Compound  Space group  Case  Functional  Remark  Result  experiment
zinc scandium aluminum oxide (Zn2ScAl3O8)  R-3m  -  DFT (PBEsol)  -  density 4.540 g/cm³; mean distance to the nearest neighbour 1.939 Å; lattice constant a 5.774 Å; lattice constant c 14.62 Å; mean distance from the Sc site to its 6 nearest neighbours 2.067 Å  -
zirconium titanium germanide (ZrTiGe2)  Pmmn  at 9 gigapascals  DFT (PBEsol)  -  volume 16.1 Å³/atom  -
Ti4Si3Ge  Fmmm  -  DFT (PBE)  doubtful: it includes the strain energy of another functional's geometry  formation energy -0.50 eV/atom  -
manganese cobalt gallium germanide (Mn3Co3GaGe)  P4mm  +2% [001] uniaxial strain  DFT (PBEsol)  -  density of states within about 0.2 eV of the Fermi level 0.931 states/eV per atom; spin polarisation near the Fermi level 2.59 %; largest spin moment on one atom 2.228 μB; energy relative to the unstrained cell 0.637 meV/atom; uniaxial stress, positive in tension 0.758 GPa  -
cubic lanthanum orthoferrite  Pm-3m  at 2 gigapascals  LAK  -  density of states within about 0.2 eV of the Fermi level 0.217 states/eV per atom; spin polarisation near the Fermi level -15.02 %; largest spin moment on one atom 4.090 μB  LaFeO3 (orthorhombic perovskite, Pnma) at ambient pressure: ordered moment 4.4 μB (for Fe, neutron diffraction)
Pd-Au-Ag-Sn compound Pd4Au3Ag2Sn3  P-3m1  -  rSCAN  -  density of states within about 0.4 eV of the Fermi level 0.376 states/eV per atom  -
NbWS2Se2  P-6m2  -  rev-vdW-DF2  -  theoretical band gap 0.00 eV  -
Ga4TeSeS2  P3m1  -  PET-OMAD-S+D3(BJ) (machine-learned potential)  -  formation energy -0.51 eV/atom  -
B2 cobalt monoaluminide  -  biaxially strained by -2% in the (001) plane  EAM (force field)  -  energy relative to the unstrained cell -5.330 meV/atom; mean in-plane stress, positive in tension 6.417 GPa  -
L21 ScAg2In  -  lattice fixed to that of ScAg2Al  WC  -  density of states within about 0.2 eV of the Fermi level 0.355 states/eV per atom; mean Fermi velocity 6.450 10⁵ m/s  -
indium gallium copper oxide (InGaCuO4)  R3m  -0.75% [11-20] uniaxial strain  PET-OMat-S (machine-learned potential)  -  energy relative to the unstrained cell 0.214 meV/atom; uniaxial stress, positive in tension -0.743 GPa  -
In3AlN2P2  P3m1  -  DFT (PBEsol)  -  density of states within about 0.2 eV of the Fermi level 0.090 states/eV per atom  -
HgZnSe2  P-3m1  -  DFT-LDA  doubtful: it includes the strain energy of another functional's geometry  formation energy -0.26 eV/atom  -
Mo-W compound MoW4  C2/m  -  MS2  -  theoretical band gap 0.00 eV  -
manganese niobium sulfide (MnNbS4)  Amm2  biaxially strained by +0.8% in the (100) plane  rev-vdW-DF2  -  net magnetic moment 0.00 μB/atom  -
titanium niobium chromium nitride (Ti2Nb3CrN6)  Cm  -  DFT (PBE)  -  net magnetic moment 0.15 μB/atom  -
Ag-Zn compound Ag3Zn  Pm-3m  -  SevenNet-l3i5 (machine-learned potential)  without LO-TO splitting  highest zone-center phonon frequency 151 cm-1  -
In2B2N3P  P3m1  -  PBE+D3(BJ)  -  density of states within about 0.2 eV of the Fermi level 0.278 states/eV per atom  -
In3Al2As2Sb3  Imm2  shear strain of +1.5% between the [010] and [100] directions  rev-vdW-DF2  -  theoretical band gap 0.00 eV  -
Bi2Te2S  R-3m  +1.6% biaxial strain in (0001), no Poisson relaxation  CHGNet 0.3.0+D3(BJ) (machine-learned potential)  -  energy relative to the unstrained cell 3.315 meV/atom; mean in-plane stress, positive in tension 0.848 GPa  -
copper monoselenide  Fm-3m  -  DFT-LDA  -  volume 15.5 Å³/atom  CuSe (P63/mmc): volume 19.31 Å³/atom (diffraction)
tantalum niobium phosphide (TaNb3P4)  Cc  38% unlike-species pairs, Cc ordering  WC  doubtful: it includes the strain energy of another functional's geometry  energy relative to the C2 order 0.075 meV/atom  -
PbSnO3  Amm2  -  GW (G₀W₀@PBE)  -  theoretical band gap 1.90 eV  PbSnO3 (Fd-3m): band gap 2.8 eV (powder, UV-vis diffuse reflectance)
scandium orthotantalate  Pc  -  TPSS  -  mean electron effective mass 1.24 m_e  -
TiTaNb2Co8  R3m  +3% biaxial strain in the (0001) plane  DFT (PBEsol)  -  volume 12.5 Å³/atom  -
YInSc8Ga2N12  C2/m  -  r2SCAN meta-GGA  -  formation energy -1.58 eV/atom  -
tin tungsten oxide (SnWO5)  Amm2  biaxially strained by -2% in the (010) plane  DFT (PBE)  -  theoretical band gap 0.00 eV  -
InGa3As3Bi  Amm2  -  SevenNet-0 (machine-learned potential)  -  volume 27.5 Å³/atom  -
chromium cobalt silicide (Cr6Co16Si7)  I4/mmm  -  DFT (PBE)  -  largest spin moment on one atom 2.650 μB  -
SnGe7S2Se6  Pm  -  HSE06@PBE  -  theoretical smallest direct gap 1.343 eV  -
rubidium lanthanum tin oxide (RbLaSn2O6)  P4/mmm  -  DFT (PBE)  -  mean electron effective mass 0.18 m_e  -
Pt-Ni-Cu compound PtNiCu2  R3m  -  EAM (force field)  without LO-TO splitting  highest zone-center phonon frequency 277 cm-1  -